DFT results

Q: What does GFN1-xTB (tight binding) give for Ga7As6Sb (I-4m2, #119)?
A: The G_H is 26.70 GPa, the VRH Young's modulus is 69.12 GPa, the c11 is 96.06 GPa, the c12 is 28.53 GPa, the c13 is 43.00 GPa and the c33 is 82.55 GPa.

Q: What does PET-OMat-S (machine-learned potential) give for CdY4As4S (R3m, #160)?
A: The G_H is 6.18 GPa, the VRH Young's modulus is 17.74 GPa, the c11 is 53.88 GPa, the c12 is 39.64 GPa, the c13 is 39.04 GPa and the c33 is 66.68 GPa.

Task: estimate the PET-MAD-S 1.6 (machine-learned potential) result for PbCsCl2I (Pmmm, #47).
Answer: G_H 4.94 GPa, VRH Young's modulus 13.54 GPa, Poisson's ratio from the Hill-averaged bulk and shear moduli 0.370, speed of sound (longitudinal, polycrystalline) 2.353 km s⁻¹, transverse acoustic velocity v_T in polycrystalline form 1.068 km s⁻¹ and θ_D from elastic constants 103.8 K

Q: What does PET-MAD-S 1.6 (machine-learned potential) give for SrBaNBr (R3m, #160)?
A: The G_H is 24.43 GPa, the VRH Young's modulus is 61.62 GPa, the c11 is 75.33 GPa, the c12 is 26.25 GPa, the c13 is 25.75 GPa and the c33 is 81.51 GPa.

Q: What does SevenNet-0 (machine-learned potential) give for AlGaN2 (P3m1, #156)?
A: The G_H is 97.13 GPa, the VRH Young's modulus is 249.0 GPa, the c11 is 332.9 GPa, the c12 is 144.8 GPa, the c13 is 105.2 GPa and the c33 is 338.4 GPa.

Task: estimate the MACE-MPA-0 (machine-learned potential) result for Al2FeLa3O9 (P4/mmm, #123).
Answer: G_H 110.7 GPa, VRH Young's modulus 277.3 GPa, c11 318.9 GPa, c12 120.2 GPa, c13 122.4 GPa and c33 311.2 GPa

Task: estimate the EAM (force field) result for Fe2CoPd3Ni2 (Amm2).
Answer: G_H 49.73 GPa, VRH Young's modulus 135.3 GPa, Poisson's ratio from the Hill-averaged bulk and shear moduli 0.360, speed of sound (longitudinal, polycrystalline) 4.808 km s⁻¹, transverse acoustic velocity v_T in polycrystalline form 2.249 km s⁻¹ and θ_D from elastic constants 322.1 K

Task: estimate the Stillinger-Weber (force field) result for Cd4STe3 (Pmm2, #25) (using the Hg4STe3 cell parameters).
Answer: G_H 23.09 GPa, VRH Young's modulus 59.59 GPa, Poisson's ratio from the Hill-averaged bulk and shear moduli 0.290, speed of sound (longitudinal, polycrystalline) 3.689 km s⁻¹, transverse acoustic velocity v_T in polycrystalline form 2.005 km s⁻¹ and θ_D from elastic constants 211.4 K

Q: What does DFT (PBE) give for TiSiO4 (titanium orthosilicate) (F-43m, #216)?
A: The G_H is 25.81 GPa, the VRH Young's modulus is 71.87 GPa, the c11 is 133.7 GPa, the c12 is 99.82 GPa and the c44 is 34.21 GPa.

Task: estimate the MACE-MPA-0 (machine-learned potential) result for Cd2AgOH3 (P4/mmm, #123).
Answer: G_H 16.52 GPa, VRH Young's modulus 46.12 GPa, c11 109.8 GPa, c12 67.09 GPa, c13 61.02 GPa and c33 81.53 GPa

Task: estimate the PET-OMAD-S (machine-learned potential) result for B2 TiNi.
Answer: G_H 30.17 GPa, VRH Young's modulus 85.20 GPa, c11 178.1 GPa, c12 152.7 GPa and c44 53.19 GPa
In experiments on TiNi (Pm-3m), the Young's modulus is 83 GPa (austenite, approximate value), the C11 is 180 GPa (B2), the C12 is 150 GPa (B2) and the C44 is 40 GPa (B2). In experiments on TiNi (phase not stated), the shear modulus is 27 GPa (parent (austenite) phase).

Q: What does SevenNet-0 (machine-learned potential) give for HgLiNa (P-6m2, #187) (using the NaAuHg cell parameters)?
A: The G_H is 7.14 GPa, the VRH Young's modulus is 18.68 GPa, the c11 is 29.81 GPa, the c12 is 11.06 GPa, the c13 is 11.04 GPa and the c33 is 21.29 GPa.

Q: What does PET-OMat-S (machine-learned potential) give for NbTiCN (P3m1, #156)?
A: The G_H is 108.7 GPa, the VRH Young's modulus is 284.9 GPa, the c11 is 444.8 GPa, the c12 is 153.1 GPa, the c13 is 106.2 GPa and the c33 is 648.6 GPa.
Experiment gives NbTiCN (alloy, Fm-3m) a Young's modulus of 460 GPa (sound velocity).

Q: What does SevenNet-0 (machine-learned potential) give for GeSi3 (R3m, #160)?
A: The G_H is 39.56 GPa, the VRH Young's modulus is 102.3 GPa, the c11 is 138.9 GPa, the c12 is 57.26 GPa, the c13 is 51.74 GPa and the c33 is 140.8 GPa.

Task: estimate the DFT (PBE) result for wurtzite GaSb (P63mc).
Answer: G_H 27.96 GPa, VRH Young's modulus 69.46 GPa, c11 85.20 GPa, c12 28.28 GPa, c13 19.42 GPa and c33 99.47 GPa
As measured, GaSb (zincblende, F-43m) has a shear modulus of 35.4 GPa (isotropic polycrystal average) and a Young's modulus of 88 GPa (isotropic polycrystal average).

Q: What does GFN1-xTB (tight binding) give for AlGa6P4As3 (R3m, #160)?
A: The G_H is 35.32 GPa, the VRH Young's modulus is 89.42 GPa, the c11 is 117.2 GPa, the c12 is 40.54 GPa, the c13 is 33.47 GPa and the c33 is 123.9 GPa.

Task: estimate the PET-OMat-S (machine-learned potential) result for PbSiGe2 (Pm) (P1 order with 67% unlike pairs).
Answer: G_H 24.02 GPa, VRH Young's modulus 61.71 GPa, maximum zone-centre phonon frequency ω_max of the modelled cell 332.8 cm^-1, ΔE vs. Cm order 21.94 meV/atom, Poisson's ratio from the Hill-averaged bulk and shear moduli 0.285 and speed of sound (longitudinal, polycrystalline) 3.704 km s⁻¹

Task: estimate the DFT-LDA result for Al3BP4 (P-43m).
Answer: G_H 59.77 GPa, VRH Young's modulus 150.5 GPa, c11 160.7 GPa, c12 75.58 GPa and c44 75.04 GPa

Q: What does PET-OMat-S (machine-learned potential) give for WNbZr2C4 (C2/m, #12)?
A: The G_H is 173.9 GPa, the VRH Young's modulus is 427.7 GPa, the Poisson's ratio from the Hill-averaged bulk and shear moduli is 0.230, the speed of sound (longitudinal, polycrystalline) is 7.468 km s⁻¹, the transverse acoustic velocity v_T in polycrystalline form is 4.424 km s⁻¹ and the θ_D from elastic constants is 639.9 K.

Task: estimate the PET-OMat-S (machine-learned potential) result for RuSiS4 (Cmmm, #65).
Answer: G_H 50.10 GPa, VRH Young's modulus 129.5 GPa, Poisson's ratio from the Hill-averaged bulk and shear moduli 0.292, speed of sound (longitudinal, polycrystalline) 6.454 km s⁻¹, transverse acoustic velocity v_T in polycrystalline form 3.497 km s⁻¹ and θ_D from elastic constants 448.4 K

Q: What does MACE-MPA-0 (machine-learned potential) give for Ga2FeMnF10 (C2/m, #12)?
A: The G_H is 38.76 GPa and the VRH Young's modulus is 101.0 GPa.

Q: What does DFT-LDA give for 1T-SnSe2 (P-3m1)?
A: The G_H is 20.09 GPa, the VRH Young's modulus is 51.28 GPa, the c11 is 110.4 GPa, the c12 is 33.17 GPa and the c13 is 22.08 GPa.

Q: What does SevenNet-l3i5+D3(BJ) (machine-learned potential) give for 3R-tungsten disulfide (R3m, #160)?
A: The G_H is 32.97 GPa, the VRH Young's modulus is 84.50 GPa, the c11 is 206.0 GPa, the c12 is 92.21 GPa, the c13 is 17.43 GPa and the c33 is 57.79 GPa.
Experimentally, WS2 (P63/mmc) has a Young's modulus of 302.4 GPa (monolayer).

Q: What does PET-OMat-S (machine-learned potential) give for NiCoFe2 (R-3m, #166)?
A: The G_H is 47.84 GPa, the VRH Young's modulus is 131.0 GPa, the c11 is 255.9 GPa, the c12 is 135.1 GPa, the c13 is 96.72 GPa and the c33 is 331.6 GPa.